Calculated properties

NbCoB2 in Pnma, (001)-oriented surface / r²SCAN / work function: 4.6 eV
La2Pd5Ge2 in P4/mmm, (113) surface / r²SCAN / work function: 3.8 eV
YZr4N4 in C2/m, (31-2)-oriented surface / r2SCAN+rVV10 / work function: 2.7 eV
Fe5Ge in P-3m1, (01-12) surface / r2SCAN+rVV10 / work function: 4.8 eV
KSrBi2 in P4/mmm, (112)-oriented surface / r²SCAN / work function: 3.2 eV
Lu2Rh3Ge in R-3m, (12-32)-oriented surface / r²SCAN / work function: 3.8 eV
ordered Zr0.75Ti0.25Zn in P4/mmm, (103)-oriented surface / r²SCAN / work function: 4.0 eV
HfRhCu2 in I4/mmm, (114) surface / r²SCAN / work function: 4.3 eV
fcc scandium, (100)-oriented surface / r²SCAN / work function: 3.2 eV; vs experiment: Sc (P63/mmc): work function = 3.5 eV
Sc3Se2S in Immm, (105)-oriented surface / r²SCAN / work function: 2.9 eV
MgHf3N4 in R-3m, (01-18)-oriented surface / r²SCAN / work function: 2.0 eV
Cu2ZrSn in P63/mmc, (10-13)-oriented surface / r²SCAN / work function: 4.1 eV
ZrZn3 in P63/mmc, (11-20)-oriented surface / r²SCAN / work function: 4.4 eV
Lu2Ni2Al in Immm, (013) surface, no spin / LDA / work function: 3.8 eV
CaAlGe2 in P-3m1, (10-10) surface / r²SCAN / work function: 3.0 eV
BaGe6 in Cmcm, (111)-oriented surface / r²SCAN / work function: 3.5 eV
Sc2In2N in R-3m, (0001)-oriented surface / r2SCAN+rVV10 / work function: 4.4 eV
Pd2AgBi in Fm-3m, (211)-oriented surface / r²SCAN / work function: 4.4 eV
SnTe5 in P2/m, (110) surface / r2SCAN+rVV10 / work function: 4.8 eV
Zr6CN2 in P42/mnm, (110)-oriented surface / r²SCAN / work function: 3.3 eV
Mn2Ga2Si in P-3m1, (11-20)-oriented surface / r²SCAN / work function: 4.6 eV
Sc2RuRh in Fm-3m, (211)-oriented surface / r²SCAN / work function: 3.6 eV
Er2Al in Pnma, (101)-oriented surface / r²SCAN / work function: 3.4 eV
ThFe2Co3 in Cmmm, (201)-oriented surface / r²SCAN / work function: 3.8 eV